crystal, symmetry, case, functional, result, measured
FeSb2 (iron diantimonide), -, "(010) slab, about 13 Å thick, with As for the outermost Sb", LDA, mean density of states in a window of roughly ±0.2 eV centred on EF 0.667 states/eV per atom; spin polarization around the Fermi energy -12.55 %; highest spin magnetic moment among all atomic sites 0.964 μB, -
MgCd3Zn2O6, P3m1, -, GGA-PBEsol, electron effective mass m* 0.16 m₀, -
ZrS2 (zirconium disulfide), P21/c, "(001) surface, 15.6 Å film", r²SCAN, ionization potential 5.64 eV, "ZrS2 (P-3m1): ionisation energy 6.9 eV (single crystal, (001) face, photoemission threshold)"
Ga2Te2S, Cc, -, GGA-PBE, crystallographic density Dx 4.662 g/cc; mean distance to the closest neighbouring atom 2.468 angstrom; lattice constant a 12.31 angstrom; b 7.729 angstrom; lattice parameter c 7.456 angstrom; β (conventional cell) 121.0 deg, -
MoTi, Pm-3m, "(110) surface, 6.6 Å film", GGA-PBEsol, mean distance to the closest neighbouring atom 2.664 angstrom; z_max − z_min of the slab's atomic positions 4.348 angstrom; minimum distance between any two atoms 2.650 angstrom, -
GaAlAsSb, Cm, "(010) surface, 6.3 Å film", HSE06@PBE, ionization potential 5.44 eV, -
Sn2CGe, Pmn21, "(100) surface, 7.8 Å film", GGA-PBEsol, surface energy γ 0.89 J/m^2, -
Zn10S6Te3Se, P1, -, PET-OMat-S+D3(BJ) (machine-learned potential), GH 29.02 GPa; Hill-averaged Young's modulus 75.64 GPa; maximum phonon frequency at Γ (simulation cell) 318.1 cm⁻¹; formation energy referenced to the C2 phases of Zn5S3Se2 and Zn5S3Te2 3.360 meV atom⁻¹, -